First-principles data

Formula & Space group & Case & Functional & Result & measured \\
\hline
cubic PbTiO$_3$ & - & relaxed from Pm-3m & GW (G0W0@PBE) & computed energy gap 2.8 eV & - \\
BN & F-43m & - & LDA+SOC & computed E$_g$^dir 8.712 eV & BN (hexagonal (layered), P63/mmc): smallest direct gap 6.42 eV (film, 300 K, photocurrent excitation spectroscopy) \\
SnAs$_2$S$_2$Te$_2$ & No. 119 & - & MACE-MPA-0 (machine-learned potential) & lowest ω$_{opt}$(Γ) (< 0 if imaginary) -252.1 cm-1 & - \\
Ti2N2O & Cmc21 & -3% biaxial strain in the (100) plane, other dimensions held & DFT (r2SCAN) & electron effective mass 1.29 m_0 & - \\